## trigonal potassium hexafluorogermanate, +1% uniaxial deformation along [0001]
DFT-PBEsol results
remark: without LO-TO splitting
top optical phonon: 581 cm-1
experimental value: unstrained K2GeF6 (P-3m1): highest zone-centre phonon = 630 cm⁻¹ (powder, Raman)

## Pb₂HfTiO₆ (Pmm2, #25)
DFT (LDA) results
remark: doubtful: it includes the strain energy of another functional's geometry
energy of formation: -2.73 eV/atom